Q: What does HSE give for defect chalcopyrite zinc gallium selenide?
A: The calculated minimum direct energy gap is 2.56 eV and the bandgap calculated with spin–orbit coupling (SOC) is 2.41 eV.
Experimentally, it has a band gap of 2.2 eV (defect chalcopyrite, 298 K, approximate).

Task: estimate the HSE result for orthorhombic AgPtAsS₂ in Cmc2₁, no. 36.
Answer: calculated minimum direct energy gap 1.12 eV and bandgap calculated with spin–orbit coupling (SOC) 0.69 eV

Q: What does r2SCAN+rVV10 give for ZnAlAsS in Pmn21?
A: The calculated minimum direct energy gap is 2.18 eV.

Task: estimate the HSE result for rhombohedral BiSbSeBr in R3̄m, no. 166.
Answer: calculated minimum direct energy gap 0.53 eV and bandgap calculated with spin–orbit coupling (SOC) 0.00 eV

Task: estimate the PBE0 result for cubic ytterbium(II) fluoride (no spin).
Answer: calculated minimum direct energy gap 2.73 eV and crystal density 7.91 g/cc
In the lab, YbF2 (cubic, Fm-3m) shows a density of 7.985 g/cm³.

Task: estimate the r2SCANh result for NaLaOsH6 in F-43m.
Answer: calculated minimum direct energy gap 3.81 eV, crystal density 6.06 g/cc and E_compound − E_competing phases -117 meV per atom

Q: What does HSE give for monoclinic Ba₂Zr₃S₈ in C2/m, no. 12?
A: The calculated minimum direct energy gap is 2.52 eV and the bandgap calculated with spin–orbit coupling (SOC) is 2.38 eV.

Task: estimate the HSE result for orthorhombic MgCd₂S₃ in Cmc2₁, no. 36.
Answer: calculated minimum direct energy gap 2.98 eV and bandgap calculated with spin–orbit coupling (SOC) 2.96 eV

Q: What does PBE0 give for trigonal Sr₃Mg₈V(PO₄)₈ in P3̄, no. 147?
A: The calculated minimum direct energy gap is 4.03 eV, the crystal density is 3.02 g/cc and the E_compound − E_competing phases is 15 meV per atom.

Task: estimate the HSE result for orthorhombic Rb₃BiBr₆ in Pnma, no. 62.
Answer: calculated minimum direct energy gap 4.02 eV and bandgap calculated with spin–orbit coupling (SOC) 3.07 eV

Q: What does HSE give for orthorhombic silver metagermanate (Ag₂GeO₃) in P2₁2₁2₁, no. 19?
A: The calculated minimum direct energy gap is 1.52 eV, the crystal density is 6.33 g/cc and the E_compound − E_competing phases is 8 meV per atom.

Task: estimate the HSE result for Pb2Bi2Te5 in P-3m1.
Answer: calculated minimum direct energy gap 1.00 eV and bandgap calculated with spin–orbit coupling (SOC) 0.05 eV

Q: What does HSE give for trigonal barium antimonate (BaSb₂O₆) in P3̄1m, no. 162?
A: The calculated minimum direct energy gap is 4.90 eV and the bandgap calculated with spin–orbit coupling (SOC) is 4.80 eV.

Q: What does HSE give for orthorhombic Ba₂ZnS₃ in Pnma, no. 62?
A: The calculated minimum direct energy gap is 2.91 eV and the bandgap calculated with spin–orbit coupling (SOC) is 2.88 eV.
In the lab, it shows a band gap of 3.18 eV (powder, optical absorption spectrum).

Q: What does HSE06+D3 give for tetragonal ordered Hg₀.₅Cd₀.₂₅Zn₀.₂₅S in I4̄2m, no. 121?
A: The calculated minimum direct energy gap is 1.46 eV, the bandgap calculated with spin–orbit coupling (SOC) is 1.45 eV, the crystal density is 6.32 g/cc and the E_compound − E_competing phases is 10 meV per atom.

Q: What does HSE give for tetradymite Bi₂Te₂S?
A: The calculated minimum direct energy gap is 0.60 eV.
Experiment gives it a band gap of 0.22 eV (polycrystal, from the Seebeck coefficient against temperature).